DFT results

HSE06@PBE gives the (010) surface of RbBSe3 (space group P21/c) (12.3 Å film) a theoretical E_gap of 2.6 eV.

WC predicts that a sheet of Bi3SbTa4Se16 (remark: doubtful: it includes the strain energy of another functional's geometry) has an alloy formation energy referenced to the corresponding SbTaSe4 and BiTaSe4 sheets of 0.340 meV atom⁻¹.

LDA predicts that an atomically thin sheet of alpha-germanium selenide (space group #62) (1 layer thick) has an IP of 4.8 eV. As measured, GeSe (orthorhombic layered, Pnma) has an ionisation energy of 5.48 eV (XPS).

PBE predicts that ordered Hf0.25Zr0.25Ti0.5O2 (space group #1) has an atomic volume of 11 Å3/atom.